Calculated properties

When MoNi2Cu (P4/mmm) is calculated with PET-OMat-S (machine-learned potential), the bulk modulus is 188 GPa.

We ran DFT-PBEsol on TaRu6Al5 (Cmmm) and found that its volume is 13.6 Å³ per atom.

We ran SCAN0 on magnesium indium tin oxide (MgIn2SnO6) (P-3m1, #164) (in the MgGa2SnO6 lattice) and found that its calculated band gap is 3.35 eV.

We ran DFT-PBEsol on Bi2GeN (P63/mmc, #194) (in the Sc2GeN lattice) and found that its density of states within about 0.2 eV of the Fermi level is 0.395 states/eV per atom.

When CoCu2O3 (Cmmm) is calculated with DFT-r2SCAN (remark: not the ground state), the net moment is 0.43 μB per atom.

We ran DFT-PBEsol on Mg2LaTaO6 (R-3) and found that its volume is 12.8 Å³ per atom.

When rubidium copper carbide (RbCuC2) (P42/mmc, #131) is calculated with DFT-PBEsol, the shear modulus (Hill average) is 14.14 GPa, the Young's modulus (Hill average) is 36.75 GPa, the elastic constant C11 is 175.7 GPa, the elastic constant C12 is 3.50 GPa and the elastic constant C13 is 7.40 GPa.

When zirconium gallium nitride (Zr3GaN) (Cmcm, #63) is calculated with DFT-PBEsol, the volume is 16.7 Å³ per atom.

We ran DFT-PBEsol on barium zirconium nitride (BaZrN2) (R-3m, #166) ((10-10) in-plane biaxial strain of +0.8%) and found that its calculated band gap is 0.00 eV. As measured, unstrained BaZrN2 (P4/nmm) has a band gap of 1.97 eV (polycrystal, optical absorption edge).

We ran HSEsol on Co2NiGa intermetallic (P4/mmm, #123) and found that its density of states within about 0.2 eV of the Fermi level is 0.276 states/eV per atom, its spin polarisation near the Fermi level is -5.37 % and its largest spin moment on one atom is 2.131 μB.

We ran DFT-PBEsol on Fr3RbK2Bi2 intermetallic (P3m1, #156) and found that its volume is 51.7 Å³ per atom.

We ran MACE-MPA-0+D3(BJ) (machine-learned potential) on SnSi3O8 (C2, #5) ((001) in-plane biaxial strain of +1.5%) and found that its volume is 15.6 Å³ per atom.